Crystal, Space group, Case, Functional, Remark, Result, measured
Ga2AlP3, P3m1, +1% biaxial strain in the (0001) plane, DFT (PBEsol), without LO-TO splitting, highest optical phonon frequency at Γ 436 1/cm, -
Li6O2ClBr, P4/mmm, +2% biaxial (001) strain at constant perpendicular cell length, HSE06@PBE, -, calculated energy gap 6.1 eV, -
YScAlN3, C2/m, -, DFT (PBE), -, lattice parameter along the a axis 10.70 Å; cell length b 3.265 Å; cell length c 8.894 Å; ρ 4.756 g cm⁻³; ⟨dNN⟩ 2.104 Å; β (conventional cell) 114.2 degrees, -
Na2CoGaO4, P-3m1, pressurized to 20 GPa, DFT (PBE), -, lattice parameter along the a axis 2.874 Å; cell length c 10.14 Å; ρ 5.463 g cm⁻³; ⟨dNN⟩ 2.021 Å; minimum first-shell distance around Co 1.916 Å; d_max from Co to its first coordination shell 1.916 Å, -
ReMoO6, Pmm2, -3% uniaxial strain along [010], DFT (PBEsol), -, DOS within ~0.2 eV of EF 0.154 states/eV per atom; uniaxial stress σ (positive in tension) -14.79 GPa, -
Ni7Al2Pb2, P-6m2, -, MACE-MPA-0 (machine-learned potential), -, B0 126 GPa, -
zinc monoxide (ZnO), -, -, GW (G₀W₀@PBE), -, calculated energy gap 1.8 eV, "band gap 3.37 eV (wurtzite, bulk)"
cubic tricesium antimonide, -, "-3% strain along the [110] axis, no transverse cell relaxation", PET-OMat-S (machine-learned potential), -, E_strain 2.742 meV/atom; uniaxial stress σ (positive in tension) -0.605 GPa, -
scandium orthoaluminate (ScAlO3), R3c, +1.2% [11-20] uniaxial strain, DFT (PBE), -, V/N 10 Å3/atom, unstrained ScAlO3 (Pnma): volume 9.30 Å³/atom (diffraction)
bismuth tellurium chloride (BiTeCl), P63mc, +2% biaxial (0001) strain at constant perpendicular cell length, revPBE+D3(BJ), without LO-TO splitting, highest optical phonon frequency at Γ 194 1/cm, -
cubic Laves phase Au2Pb, -, -, PET-OMAD-S (machine-learned potential), without LO-TO splitting, highest optical phonon frequency at Γ 177 1/cm, -
BaLaBiCl8, C2, -, PBEsol+D3(BJ), doubtful: it includes the strain energy of another functional's geometry, formation energy from the elements -2.2 eV/atom, -
Al6N5P, P3m1, +2% biaxial strain in the (0001) plane, DFT (r2SCAN), -, DOS within ~0.4 eV of EF 0.025 states/eV per atom; mean in-plane normal stress in the tension-positive convention 6.635 GPa, -
Ga4NP3, P-4m2, under +6.75% shear between [100] and [001], GFN1-xTB (tight binding), -, wavenumber of the lowest-lying optical phonon at the Brillouin zone centre (negative if imaginary) 76.43 1/cm, -
Na2Pd3Se4, Fddd, -, PET-OMAD-S (machine-learned potential), -, Voigt–Reuss–Hill shear modulus 8.28 GPa; Hill Young's modulus EH 22.51 GPa; ν (Hill average) 0.359; longitudinal acoustic velocity (polycrystalline average) 2.572 km/s; transverse elastic wave velocity in the polycrystal 1.206 km/s; elastic Debye temperature θD 144.1 K, -
lead zirconate titanate 50/50 (Pb2ZrTiO6), Pmm2, (001) in-plane biaxial strain of -0.8%, DFT (PBEsol), -, lattice parameter along the a axis 3.980 Å; cell length b 7.877 Å; cell length c 4.323 Å; ρ 7.959 g cm⁻³; ⟨dNN⟩ 2.031 Å; minimum first-shell distance around Pb 2.474 Å, -